First-principles data

When Sr$_{3}$Bi$_{2}$Se$_{4}$Te$_{2}$ (R$\bar{3}$m) is calculated with r2SCAN+D3(BJ), the volume per atom is 31.7 Å^3/atom.

When SrAuZn$_{3}$ (I4mm) is calculated with PET-OMAD-S (machine-learned potential), the volume per atom is 20.1 Å^3/atom.

We ran DFT (r2SCAN) on SrNiZnGa (R3m) and found that its E$_{f}$ is -0.33 eV/atom.

When VNbWP$_{3}$ (R3) is calculated with DFT (PBEsol), the DOS within ~0.4 eV of E$_{F}$ is 0.436 states/eV per atom and the maximum zone-centre vibrational frequency of the computational cell is 450.8 cm^-1.

We ran hybrid DFT (HSE06) on CoNi$_{5}$ (P$\bar{6}$m2) and found that its calculated band gap is 0.00 eV.

When ordered In$_{0.625}$Al$_{0.375}$As (Cm) is calculated with vdW-DF-cx (remark: doubtful: it includes the strain energy of another functional's geometry), the E$_{f}$ is -0.30 eV/atom.

When Sr$_{2}$Pd$_{2}$Ag (C2/m) is calculated with DFT (r2SCAN), the length of lattice vector a is 7.462 Å, the cell parameter along the b axis is 9.011 Å, the lattice parameter c is 4.630 Å, the density is 6.742 g cm⁻³, the nearest-neighbor distance averaged over all atoms is 2.910 Å and the mean separation ⟨d⟩ between strontium and its 15 closest neighbors is 3.477 Å.

We ran DFT (PBEsol) on CaPt$_{3}$P (I4mm) and found that its E$_{f}$ is -0.87 eV/atom.

When ZrTiW$_{2}$Si$_{2}$ (P4mm) is calculated with r2SCAN-L, the E$_{f}$ is -0.42 eV/atom.

We ran hybrid DFT (HSE06) on AlGa3Se6 (Cm) and found that its E$_{f}$ is -0.78 eV/atom.

When KSnS$_{3}$ (P$\bar{1}$) (-3% biaxial strain in the (001) plane) is calculated with DFT (r2SCAN), the lowest zone-centre optic mode frequency (negative when imaginary) is 64.26 cm^-1.

We ran SG4 on Ti$_{3}$MoNi$_{2}$ (P4/mmm) and found that its calculated band gap is 0.00 eV.

We ran DFT (r2SCAN) on MgZnGeS$_{4}$ (I$\bar{4}$) (-1.2% uniaxial strain along [110]) and found that its elastic strain energy is 0.683 meV atom⁻¹ and its axial stress under uniaxial loading (tensile positive) is -0.836 GPa.

When H$_{2}$InCl$_{5}$ (P1) (on the lattice of H2GaCl5) is calculated with HSE06+D3(BJ), the calculated band gap is 4.94 eV.

When In$_{3}$AsSb$_{2}$ (P3m1) is calculated with PET-OMAD-S (machine-learned potential), the second-order elastic constant C$_{44}$ is 19.05 GPa, the Poisson's ratio (Voigt–Reuss–Hill average) is 0.294, the estimated Vickers hardness (empirical correlation) is 3.217 GPa, the longitudinal wave speed c$_{L}$ in a polycrystal is 3.596 km s⁻¹, the transverse elastic wave velocity in the polycrystal is 1.941 km s⁻¹ and the elastic Debye temperature θ$_{D}$ is 202.2 K.

We ran PET-MAD-S 1.6 (machine-learned potential) on 21R-silicon carbide and found that its volume per atom is 10.4 Å^3/atom. In the lab, SiC (P3m1) shows a volume of 10.34 Å³/atom (diffraction).